DFT results

A neutral P-on-Al antisite defect (P_Al) in AlGaNP [R3m, rhombohedral] (28-atom simulation cell, with respect to the elemental phases) was studied in PBE+D4 (remark: doubtful: it includes the strain energy of another functional's geometry), where its formation energy equals 1.75 eV.

Within r2SCAN+rVV10, Ga substituting for Si (site 2 of 3) in Pt2Pd2GeSi3 [Pm] (16.7% Ga) is found to have a density of states within about 0.4 eV of the Fermi level of 0.230 states/eV per atom.

When SrFCl (P4/nmm) is measured, a = 4.126, c = 6.958 Å. Within DFT (PBE), matlockite-type SrFCl [P4/nmm] is found to have a lattice constant a of 4.165 Å, a lattice constant c of 7.053 Å, a density of 3.856 g/cm³, a mean distance to the nearest neighbour of 2.720 Å and a mean distance from Sr to its 4 nearest neighbours of 2.516 Å.

A neutral Ge vacancy in antifluorite Mg2Ge [Fm-3m] (24-atom cell) was studied in DFT (PBE) (remark: doubtful: the moment doesn't fit the electron count, so bands are partly filled on this k-mesh), where its theoretical gap between filled and empty levels equals 0.000 eV.

Within DFT (PBE), a neutral vacancy on the N sublattice (V_N) (next to 1 Ge and 3 Si) in GeN₈Si₅ [R3̄m, rhombohedral] (28 atoms per supercell) is found to have a theoretical widest gap near the Fermi level of 0.846 eV and a theoretical gap between filled and empty levels of 0.000 eV.

A neutral V vacancy in MoVS2Te2 [P3m1] (24-atom cell) was studied in PBE+D3(BJ), where its density of states within about 0.4 eV of the Fermi level equals 0.343 states/eV per atom, its spin polarisation near the Fermi level equals 1.55 %, its net spin moment of the cell equals 0.437 μB and its largest spin moment on one atom equals 0.124 μB.

Within r2SCAN+D3(BJ)-ATM, vacancy-ordered double perovskite rubidium hafnium chloride [Fm3̄m, cubic] (remark: doubtful: it includes the strain energy of another functional's geometry) is found to have a formation energy of -2.34 eV/atom.

As measured, ZrO2 (amorphous) has a mean surface energy of 0.7 J/m² (surface enthalpy, derived from calorimetric data). Within DFT (PBEsol), the (100) polar orthorhombic zirconia surface (13.3 Å slab) (remark: doubtful: it includes the strain energy of another functional's geometry) is found to have a surface energy of 1.45 J/m2.

Ba2Fe4S3Se3 [Amm2] was studied in DFT (PBEsol) (remark: doubtful), where its lattice constant a equals 5.206 Å, its lattice constant b equals 8.755 Å and its lattice constant c equals 10.62 Å.

Within SevenNet-0 (machine-learned potential), a neutral S-on-Pt antisite in HfPtSSe3 [Pm] (24-atom cell, from the pure elements) (remark: doubtful: it includes the strain energy of another functional's geometry) is found to have a formation energy of 2.28 eV.

Within SCAN, Mg₁₆NO₁₅ [Im3̄m, cubic] is found to have a largest spin moment on one atom of 0.485 μB.

Within PBE+D3(BJ), Cl₃I₃Sb₂ [P31m, trigonal] is found to have a static dielectric constant of 23.5.